| Compound | Space group | Case | Method | Remark | Result | experimental value |
|---|---|---|---|---|---|---|
| TiWCN | #160 | - | revPBE | - | mean atomic volume 10.3 Å^3/atom | - |
| Al8CuAg3 | #21 | - | RPBE | doubtful | density of states within about 0.4 eV of the Fermi energy 0.306 states/eV per atom | - |
| CdPbF4 | #123 | - | PET-MAD-S 1.6 (machine-learned potential) | - | lowest Γ-point phonon frequency excluding acoustic modes (imaginary reported as negative) 82.50 cm^-1 | - |
| GaB2N2P | Cm | - | LDA | - | hole eff. mass (directional harmonic avg.) 1.373 m_0 | - |
| C2Si | #156 | - | PET-OMat-S (machine-learned potential) | - | lowest Γ-point phonon frequency excluding acoustic modes (imaginary reported as negative) 226.1 cm^-1 | - |
| inverse spinel SnMg2O4 | #74 | - | MACE-MPA-0 (machine-learned potential) | - | mean atomic volume 12.0 Å^3/atom | - |
| Sn7Li5 | #107 | - | PBE | - | crystallographic density D_x 5.252 g/cm^3; mean distance to the closest neighbouring atom 2.813 Å; cell parameter a 9.007 Å; c-axis lattice parameter 6.748 Å; Li-site bond distance averaged over the first neighbor shell 2.886 Å | - |
| B3N2P | #44 | under +4.5% shear between [001] and [100] | GFN1-xTB (tight binding) | without LO-TO splitting | highest-frequency Γ mode without LO–TO splitting 992 cm^-1 | - |
| NiCo3Fe4 | #25 | (010) biaxial strain, ε = -2% | SevenNet-l3i5 (machine-learned potential) | - | mean atomic volume 10.7 Å^3/atom | - |
| TiSi5N8 | #82 | under 9 GPa pressure | LDA | - | cell parameter a 6.461 Å; c-axis lattice parameter 6.393 Å; crystallographic density D_x 3.737 g/cm^3; mean distance to the closest neighbouring atom 1.724 Å; shortest Si–neighbor distance in the first coordination shell 1.699 Å; maximum distance from Si to its first-shell neighbors 1.745 Å | - |
| Mo3TaS8 | #44 | - | GFN1-xTB (tight binding) | - | density of states within about 0.4 eV of the Fermi energy 0.320 states/eV per atom | - |
| Nb5TaN6 | #189 | (0001) biaxial strain, ε = -0.8% | LDA | - | density of states within about 0.4 eV of the Fermi energy 0.197 states/eV per atom; E(ε) − E(0) 3.327 meV per atom; average in-plane stress (tensile positive) -6.232 GPa | - |
| CdCl2 | #166 | +1.5% strain applied along the [1-100] axis | LDA | - | mean atomic volume 23.2 Å^3/atom | unstrained CdCl2 (R-3m): volume 24.94 Å³/atom (diffraction) |
| ordered In0.125Ga0.625Al0.25Te | #156 | - | LDA | doubtful: the gap is so narrow that the bands may be crossed or inverted | computed minimum direct band gap 0.473 eV | - |
| 27R-SiC | - | (0001) biaxial strain, ε = -1% | PBEsol | - | mean atomic volume 10.2 Å^3/atom | unstrained SiC (27-layer polytype, R3m): volume 10.34 Å³/atom (diffraction) |
| Li6NBr3 | #87 | initial symmetry: Cm (No. 8) | PBE | - | crystallographic density D_x 2.724 g/cm^3; mean distance to the closest neighbouring atom 2.148 Å; cell parameter a 6.354 Å; c-axis lattice parameter 8.919 Å; shortest interatomic distance involving Li 1.904 Å | - |
| TiWO4 | #65 | +2.4% strain applied along the [100] axis | LDA | - | density of states within about 0.2 eV of the Fermi energy 0.571 states/eV per atom; E(ε) − E(0) 10.08 meV per atom; uniaxial stress (tension positive) 12.66 GPa | - |
| Sn2Mg3As2O2 | I4/mmm | - | PBEsol | - | density of states within about 0.2 eV of the Fermi energy 0.055 states/eV per atom | - |
| ordered NiGe0.5Si0.5 | #31 | +1.5% strain applied along the [001] axis | PBEsol | - | computed electronic band gap 0.00 eV | - |
| Ta | #229 | under 8 GPa pressure | PBEsol | - | density of states within about 0.2 eV of the Fermi energy 1.255 states/eV per atom; Fermi-surface average of v_F 6.398 10⁵ m/s; T_m 3386 K | Ta (bcc, Im-3m) at ambient pressure: melting point 3271 K |
| Zr3La2Na2O10 | #139 | - | B3LYP | - | computed electronic band gap 5.34 eV | - |
| AlBiTiScO6 | #146 | (0001) biaxial strain, ε = -1.6% | PBEsol | - | cell parameter a 5.305 Å; c-axis lattice parameter 14.04 Å; crystallographic density D_x 6.181 g/cm^3; mean distance to the closest neighbouring atom 1.986 Å; shortest Bi–neighbor distance in the first coordination shell 2.301 Å; maximum distance from Bi to its first-shell neighbors 2.301 Å | - |
| HfTiSe2Te2 | - | sheet, -1% biaxial strain in its plane | PBE | - | density of states within about 0.2 eV of the Fermi energy 0.324 states/eV per atom; E(ε) − E(0) 1.675 meV per atom; avg. in-plane σ_2D (tension > 0) -0.632 N/m | - |
| ordered PbTi0.5Hf0.5O3 | #25 | (001) biaxial strain, ε = -2% | PBE | doubtful | m_e* 1.04 m_0 | - |